Within DFT (r2SCAN), Ge₂Se₆Te in C2/m ((010)-plane biaxial strain: +1.6%) is found to have a calculated band gap of 0.0 eV. SnZrMoSe6 in P3m1 was studied in r2SCAN+rVV10, where its calculated band gap equals 0.0 eV. Within DFT (PBEsol), W3Mo5 in Imm2 is found to have a calculated band gap of 0.0 eV. In2Ga4AlSb7 in R3m was studied in hybrid DFT (HSE06), where its calculated band gap equals 0.5 eV. Within GW (G₀W₀@PBEsol), CuAgP2O4 in P1 (on the lattice of CuAgAs2O4) is found to have a calculated band gap of 4.3 eV. Within PBEsol+DMFT, HfNi₄S₄ in I4̄2m ((110)-plane biaxial strain: -0.5%) is found to have a calculated band gap of 0.0 eV. C₂₆H₈Br₂F₁₄N₂O₄ in P1̄ was studied in HSE06+D3(BJ), where its calculated band gap equals 2.5 eV. AuNi₃SbSn₂ in Cm was studied in hybrid DFT (HSE06), where its calculated band gap equals 0.0 eV. Co₂Mg₃Mn in P4/mmm was studied in DFT (PBEsol), where its calculated band gap equals 0.0 eV. Within OFR2, Ru5NiAl6 in Cmmm is found to have a calculated band gap of 0.0 eV. Within rev-vdW-DF2, NbPt₂S₄Te₂ in C2/m is found to have a calculated band gap of 0.0 eV. m-zirconia was studied in MN15, where its calculated band gap equals 7.0 eV. In the lab, it shows a band gap of 5.5 eV. Within PBEsol+D3(BJ), In2GaSe2S in P3m1 (+2.4% shear strain between [1-100] and [0001]) is found to have a calculated band gap of 0.5 eV. Within hybrid DFT (HSE06), Y3NiIn5 in P-62m is found to have a calculated band gap of 0.0 eV. Ge5Si3 in P-4m2 was studied in hybrid DFT (HSE06), where its calculated band gap equals 1.0 eV. Within SCAN+rVV10, KO₈P₃ in C2/m is found to have a calculated band gap of 5.7 eV.